## As₄Ru₆Sr in P-6m2, no. 187
PBE results
atomic volume: 15.9 A^3/atom

## GePbS₄Tl₂ in Cc, no. 9
r²SCAN+rVV10 results
atomic volume: 26.7 A^3/atom
expt.: GePbS4Tl2 (P21/c): volume 26.58 Å³/atom (diffraction)